Simulation summary

According to GGA-PBEsol, InAl<sub>2</sub>P<sub>2</sub>Sb (space group Imm2) has a polycrystalline P-wave velocity of 5.309 km s⁻¹, a transverse acoustic velocity v<sub>T</sub> in polycrystalline form of 2.883 km s⁻¹ and a Debye temperature Θ<sub>D</sub> from the average sound velocity of 329.4 K.

At the PET-OMat-S (machine-learned potential) level, Sn<sub>2</sub>Si<sub>4</sub>GeC (space group Pm) shows a polycrystalline P-wave velocity of 5.449 km s⁻¹, a transverse acoustic velocity v<sub>T</sub> in polycrystalline form of 3.033 km s⁻¹ and a Debye temperature Θ<sub>D</sub> from the average sound velocity of 362.7 K.

According to GGA-PBEsol, FePtNi<sub>2</sub> (space group I4/mmm) has a polycrystalline P-wave velocity of 5.300 km s⁻¹, a transverse acoustic velocity v<sub>T</sub> in polycrystalline form of 2.734 km s⁻¹ and a Debye temperature Θ<sub>D</sub> from the average sound velocity of 398.7 K.

At the GGA-PBEsol level, K<sub>2</sub>AlGaSe<sub>4</sub> (space group C2) shows a polycrystalline P-wave velocity of 2.832 km s⁻¹, a transverse acoustic velocity v<sub>T</sub> in polycrystalline form of 1.563 km s⁻¹ and a Debye temperature Θ<sub>D</sub> from the average sound velocity of 168.5 K.

According to SevenNet-l3i5 (machine-learned potential), InNiSb (space group F-43m) has a polycrystalline P-wave velocity of 3.592 km s⁻¹, a transverse acoustic velocity v<sub>T</sub> in polycrystalline form of 1.461 km s⁻¹ and a Debye temperature Θ<sub>D</sub> from the average sound velocity of 179.4 K.

According to GGA-PBEsol, InAlGa2P3As (space group Pm) has a polycrystalline P-wave velocity of 5.581 km s⁻¹, a transverse acoustic velocity v<sub>T</sub> in polycrystalline form of 3.141 km s⁻¹ and a Debye temperature Θ<sub>D</sub> from the average sound velocity of 371.1 K.

According to GGA-PBEsol, Ba<sub>2</sub>SrFe<sub>2</sub>SnO<sub>9</sub> (space group P-3m1) has a polycrystalline P-wave velocity of 6.426 km s⁻¹, a transverse acoustic velocity v<sub>T</sub> in polycrystalline form of 3.687 km s⁻¹ and a Debye temperature Θ<sub>D</sub> from the average sound velocity of 527.8 K.

At the PET-MAD-S 1.6 (machine-learned potential) level, Ga6As5N (space group P31m) shows a polycrystalline P-wave velocity of 5.036 km s⁻¹, a transverse acoustic velocity v<sub>T</sub> in polycrystalline form of 2.933 km s⁻¹ and a Debye temperature Θ<sub>D</sub> from the average sound velocity of 354.4 K.

According to PET-OMat-S (machine-learned potential), RuZn<sub>6</sub> (space group Fm-3m) has a polycrystalline P-wave velocity of 4.782 km s⁻¹, a transverse acoustic velocity v<sub>T</sub> in polycrystalline form of 2.605 km s⁻¹ and a Debye temperature Θ<sub>D</sub> from the average sound velocity of 347.3 K.

According to GGA-PBEsol, Hf3Ti2NbCoSb2 (space group Amm2) has a polycrystalline P-wave velocity of 4.862 km s⁻¹, a transverse acoustic velocity v<sub>T</sub> in polycrystalline form of 2.704 km s⁻¹ and a Debye temperature Θ<sub>D</sub> from the average sound velocity of 338.4 K.

According to PET-OMat-S (machine-learned potential), InGa<sub>3</sub>AsPSb<sub>2</sub> (space group I2<sub>1</sub>2<sub>1</sub>2<sub>1</sub>) has a polycrystalline P-wave velocity of 4.210 km s⁻¹, a transverse acoustic velocity v<sub>T</sub> in polycrystalline form of 2.428 km s⁻¹ and a Debye temperature Θ<sub>D</sub> from the average sound velocity of 265.9 K.

At the PET-OMat-S (machine-learned potential) level, Ba2UNiO6 (space group Fm-3m) shows a polycrystalline P-wave velocity of 4.955 km s⁻¹, a transverse acoustic velocity v<sub>T</sub> in polycrystalline form of 2.670 km s⁻¹ and a Debye temperature Θ<sub>D</sub> from the average sound velocity of 359.7 K.

At the PET-MAD-S 1.6 (machine-learned potential) level, radium telluride (RaTe) (space group Fm-3m) shows a polycrystalline P-wave velocity of 2.578 km s⁻¹, a transverse acoustic velocity v<sub>T</sub> in polycrystalline form of 1.494 km s⁻¹ and a Debye temperature Θ<sub>D</sub> from the average sound velocity of 135.7 K.

At the GGA-PBEsol level, MnCr<sub>2</sub>WO<sub>8</sub> (space group Cmmm) (remark: not the ground state) shows a polycrystalline P-wave velocity of 7.200 km s⁻¹, a transverse acoustic velocity v<sub>T</sub> in polycrystalline form of 3.832 km s⁻¹ and a Debye temperature Θ<sub>D</sub> from the average sound velocity of 593.3 K.

At the GGA-PBEsol level, Mg2PbMnO6 (space group R3) shows a polycrystalline P-wave velocity of 6.515 km s⁻¹, a transverse acoustic velocity v<sub>T</sub> in polycrystalline form of 3.556 km s⁻¹ and a Debye temperature Θ<sub>D</sub> from the average sound velocity of 534.8 K.

At the HSE level, Mo<sub>2</sub>AsP (space group Pmc2<sub>1</sub>) shows a polycrystalline P-wave velocity of 6.657 km s⁻¹, a transverse acoustic velocity v<sub>T</sub> in polycrystalline form of 3.743 km s⁻¹ and a Debye temperature Θ<sub>D</sub> from the average sound velocity of 502.2 K.

According to GGA-PBEsol, Mg8Hf3ZrPb4 (space group I4/mmm) has a polycrystalline P-wave velocity of 3.984 km s⁻¹, a transverse acoustic velocity v<sub>T</sub> in polycrystalline form of 2.355 km s⁻¹ and a Debye temperature Θ<sub>D</sub> from the average sound velocity of 279.6 K.

According to GGA-PBEsol, TaNb<sub>3</sub>Ni<sub>4</sub>Si<sub>4</sub> (space group Pm) has a polycrystalline P-wave velocity of 6.584 km s⁻¹, a transverse acoustic velocity v<sub>T</sub> in polycrystalline form of 3.521 km s⁻¹ and a Debye temperature Θ<sub>D</sub> from the average sound velocity of 495.3 K.

According to GFN1-xTB (tight binding), SnGe4CSi2 (space group P1) has a polycrystalline P-wave velocity of 5.383 km s⁻¹, a transverse acoustic velocity v<sub>T</sub> in polycrystalline form of 2.868 km s⁻¹ and a Debye temperature Θ<sub>D</sub> from the average sound velocity of 348.2 K.

At the GGA-PBEsol level, MgHg<sub>2</sub>Hf<sub>3</sub>Ti<sub>3</sub>Ag<sub>3</sub> (space group Cmm2) shows a polycrystalline P-wave velocity of 3.977 km s⁻¹, a transverse acoustic velocity v<sub>T</sub> in polycrystalline form of 2.056 km s⁻¹ and a Debye temperature Θ<sub>D</sub> from the average sound velocity of 258.5 K.

According to PET-OMat-S (machine-learned potential), InAl<sub>4</sub>AsSb<sub>3</sub>P (space group Cm) has a polycrystalline P-wave velocity of 4.753 km s⁻¹, a transverse acoustic velocity v<sub>T</sub> in polycrystalline form of 2.698 km s⁻¹ and a Debye temperature Θ<sub>D</sub> from the average sound velocity of 294.6 K.

At the PET-MAD-S 1.6 (machine-learned potential) level, CaLaCuGa (space group F-43m) shows a polycrystalline P-wave velocity of 3.819 km s⁻¹, a transverse acoustic velocity v<sub>T</sub> in polycrystalline form of 2.092 km s⁻¹ and a Debye temperature Θ<sub>D</sub> from the average sound velocity of 239.6 K.

According to r²SCAN, H4NCl (space group P-43m) has a polycrystalline P-wave velocity of 5.406 km s⁻¹, a transverse acoustic velocity v<sub>T</sub> in polycrystalline form of 3.040 km s⁻¹ and a Debye temperature Θ<sub>D</sub> from the average sound velocity of 479.6 K. Experimentally, H4NCl (CsCl type, Pm-3m) has a Debye temperature of 268 K (298 K, diffraction, X-ray Debye-Waller factors).

According to GGA-PBEsol, CoCu5Al4 (space group C2/m) has a polycrystalline P-wave velocity of 6.010 km s⁻¹, a transverse acoustic velocity v<sub>T</sub> in polycrystalline form of 3.280 km s⁻¹ and a Debye temperature Θ<sub>D</sub> from the average sound velocity of 461.7 K.

According to GGA-PBEsol, Be2Zn2Te3S (space group Cm) has a polycrystalline P-wave velocity of 4.416 km s⁻¹, a transverse acoustic velocity v<sub>T</sub> in polycrystalline form of 2.449 km s⁻¹ and a Debye temperature Θ<sub>D</sub> from the average sound velocity of 286.3 K.

According to PET-MAD-S 1.6 (machine-learned potential), FrAt (space group Pm-3m) has a polycrystalline P-wave velocity of 1.418 km s⁻¹, a transverse acoustic velocity v<sub>T</sub> in polycrystalline form of 0.897 km s⁻¹ and a Debye temperature Θ<sub>D</sub> from the average sound velocity of 75.01 K.

According to GGA-PBEsol, FeCo<sub>6</sub>Ni<sub>5</sub> (space group Immm) has a polycrystalline P-wave velocity of 6.426 km s⁻¹, a transverse acoustic velocity v<sub>T</sub> in polycrystalline form of 3.498 km s⁻¹ and a Debye temperature Θ<sub>D</sub> from the average sound velocity of 531.0 K.

At the GGA-PBEsol level, Na<sub>3</sub>TeH (space group Pm-3m) shows a polycrystalline P-wave velocity of 4.015 km s⁻¹, a transverse acoustic velocity v<sub>T</sub> in polycrystalline form of 2.457 km s⁻¹ and a Debye temperature Θ<sub>D</sub> from the average sound velocity of 293.5 K.

At the MACE-MPA-0 (machine-learned potential) level, VRuCoGa (space group F-43m) shows a polycrystalline P-wave velocity of 5.932 km s⁻¹, a transverse acoustic velocity v<sub>T</sub> in polycrystalline form of 2.982 km s⁻¹ and a Debye temperature Θ<sub>D</sub> from the average sound velocity of 425.2 K.

According to SevenNet-0 (machine-learned potential), CrFeSi (space group F-43m) has a polycrystalline P-wave velocity of 5.953 km s⁻¹, a transverse acoustic velocity v<sub>T</sub> in polycrystalline form of 1.283 km s⁻¹ and a Debye temperature Θ<sub>D</sub> from the average sound velocity of 184.8 K.

At the GGA-PBEsol level, Na<sub>3</sub>SeH (space group Pm-3m) shows a polycrystalline P-wave velocity of 4.579 km s⁻¹, a transverse acoustic velocity v<sub>T</sub> in polycrystalline form of 2.821 km s⁻¹ and a Debye temperature Θ<sub>D</sub> from the average sound velocity of 352.2 K.

According to PET-OMAD-S (machine-learned potential), rock-salt muriate of potash (space group Fm-3m) has a polycrystalline P-wave velocity of 3.899 km s⁻¹, a transverse acoustic velocity v<sub>T</sub> in polycrystalline form of 2.194 km s⁻¹ and a Debye temperature Θ<sub>D</sub> from the average sound velocity of 232.9 K. When it is measured, the longitudinal speed of sound is 3.926 km/s (295 K, Voigt-Reuss-Hill average of measured elastic constants), the transverse speed of sound is 2.182 km/s (rock salt, 298 K, Hill average from single-crystal elastic constants, ultrasonic pulse) and the Debye temperature is 235 K (calorimetric, limit T to 0 K).